First-principles data

Q: What does HSE06 give for Ag1 Cd1 Ga1 Se3 (Cm)?
A: The ΔH_f is -0.61 eV per atom.

Q: What does G0W0 with spin-orbit coupling give for Ba15 O40 Sn1 Te8 (P1)?
A: The theoretical electronic band gap is 4.56 eV.

Q: What does r2SCAN+rVV10 give for Ag4 Te4 Tl5 (C2/m)?
A: The mean atomic volume is 28.7 A^3/atom.

Q: What does r2SCAN, against HSE06's band edges give for a copper interstitial in langasite-type Ca3Ga3NbSi2O14?
A: The depth of the donor charge transition level from the CBM is 0.51 eV, the ionisation energy of the defect's deepest level with respect to the closer band edge is 2.36 eV and the energy of the defect's acceptor level (E_VBM = 0) is 4.82 eV.

Task: estimate the r2SCAN result for Zr7O11N2 (P1).
Answer: ΔH_f -3.37 eV per atom

Task: estimate the r2SCAN result for Ag8 Br48 Cs16 La1 Sc7 (Fm-3m).
Answer: effective electron mass m_n* in the direction of lowest mass 14.61 m0, m*_e along the heaviest axis 14.61 m0, splitting between the lowest and next conduction bands at the conduction band minimum 0.00 eV, minimum interband spacing to the next-higher band over near-edge electron states 0.00 eV, splitting between the spin-up and spin-down conduction band minima 0.00 eV and effective hole mass m_h* along the direction of smallest mass 0.94 m0

Q: What does r2SCAN give for a (410)-oriented Ho1 Rh4 Si2 surface (Pnma) (remark: on (410), next to Ho and Rh)?
A: The dissociation barrier of adsorbed N2 (r2SCAN) is 2.21 eV, the dissociative adsorption barrier of gas-phase N2 (r2SCAN) is 1.21 eV, the dissociative chemisorption energy of N2 with fragments on neighbouring sites at the r²SCAN level is -0.17 eV and the transition-state energy E_TS for dissociative adsorption of N2 (r²SCAN) is 1.208 eV.

Task: estimate the r2SCAN+rVV10 result for Ca1 Zn2 (Imma).
Answer: shear modulus μ 29 GPa and E-modulus 72 GPa

Q: What does r2SCAN+rVV10 give for Cd5Se4S (P3m1)?
A: The mean atomic volume is 27.7 A^3/atom.

Q: What does r2SCAN give for a (11-20)-oriented B2 Fe7 Sc3 surface (R-3m)?
A: The specific surface energy is 2.44 J/m².

Q: What does HSE06 give for Ag2 C1 O3 (P2_1/m)?
A: The mean atomic volume is 13.7 A^3/atom.
In the lab, it shows a volume of 12.57 Å³/atom (diffraction).

Q: What does r2SCAN+rVV10 give for Be1 O3 Zn2 (Cmc2_1)?
A: The splitting between the lowest and next conduction bands at the conduction band minimum is 4.18 eV, the smallest energy separation to the next band among states near the valence band maximum is 0.01 eV, the effective hole mass m_h* along the direction of smallest mass is 1.13 m0, the hole effective mass in the heaviest direction is 3.49 m0, the energy separation between the VBM and the opposite-spin valence band edge is 0.00 eV and the splitting between the top two valence bands at the VBM is 0.04 eV.

Task: estimate the r2SCAN result for a neutral missing tin atom in Ba1 O4 Sn3 (P-62c) (Sn-rich regime).
Answer: defect formation enthalpy ΔH_f 3.72 eV

Task: estimate the r2SCAN+rVV10 result for the (0001) surface of HgIn2Se3 (P3m1).
Answer: specific surface energy 0.18 J/m²

Q: What does r2SCAN give for Al4 Fe1 (Im-3m)?
A: The mean atomic volume is 17.4 A^3/atom.

Q: What does r2SCAN give for Al1 Cu1 Ti1 (Imma)?
A: The maximum atomic magnetic moment μ_max is 0.97 μ_B, the saturation magnetic polarisation J_s is 0.36 T, the magnitude of the spin polarisation P at the Fermi energy is 15 % and the FM stabilisation energy against the most favourable competing order is 32 meV per magnetic atom.